When SiO2 in Fd-3m (-2% biaxial strain in the (110) plane) is calculated with GGA-PBE, the E_strain is 11.29 meV atom⁻¹ and the average in-plane stress (tensile positive) is -5.061 GPa. We ran r²SCAN+D3(BJ) on ordered NbS0.75SeTe0.25 in P3m1, #156 and found that its density ρ is 5.810 g/cm^3, its average nearest-neighbor distance ⟨dNN⟩ is 2.560 Å, its a-axis lattice constant is 3.434 Å, its c-axis lattice parameter is 25.50 Å and its average distance from the Nb site to its 6 nearest neighbors is 2.576 Å. We ran PW91 on LuRbSe2 in R-3m, #166 and found that its computed band gap Eg is 1.99 eV. When Zr2BiKO6 in Fm-3m, #225 is calculated with r2SCAN meta-GGA, the enthalpy of formation is -2.64 eV atom⁻¹. We ran GGA-PBEsol on rock-salt GeC in Fm-3m and found that its enthalpy of formation is 1.15 eV atom⁻¹. We ran PET-OMAD-S (machine-learned potential) on Mg3Sb2 in P-3m1 (on the lattice of Mg3Bi2) and found that its GH is 12.10 GPa, its VRH Young's modulus is 32.45 GPa, its c11 is 63.03 GPa, its c12 is 29.68 GPa, its c13 is 15.50 GPa and its c33 is 60.08 GPa. In experiments on unstrained Mg3Sb2 (P-3m1), the shear modulus is 15.7 GPa (resonant ultrasound spectroscopy) and the Young's modulus is 41 GPa (approximate value). When ordered BaZr0.5Ti0.5O3 in Fm-3m, #225 ([110] axis strained uniaxially by +1.5%) is calculated with PBE0+D3(BJ), the computed band gap Eg is 4.58 eV. In experiments on unstrained BaZr0.5Ti0.5O3 (alloy, Pm-3m), the band gap is 3.3 eV (diffuse reflectance). When gamma′-Ni3Al in Pm-3m is calculated with revPBE, the net spin moment is 0.14 Bohr magnetons per atom. As measured, it has a net moment of 0.0563 μB/atom (at a low temperature). We ran GGA-PBEsol on ZrHf2Y in P-6m2, #187 (at a pressure of 0.5 GPa) and found that its volumetric strain is -0.574 %. When SnCdCu2O4 in P312, #149 (+2% isotropic strain within the (10-10) plane) is calculated with GGA-PBEsol, the DOS near EF (about ±0.4 eV) is 0.183 states/eV per atom and the average in-plane stress (tensile positive) is 4.593 GPa. When InGaYN3 in P3m1, #156 (with the lattice vectors of YScInN3) is calculated with HSE06 hybrid DFT, the computed band gap Eg is 1.99 eV. We ran HSE06 hybrid DFT on CrNb4N5 in C2/m, #12 and found that its net spin moment is 0.23 Bohr magnetons per atom.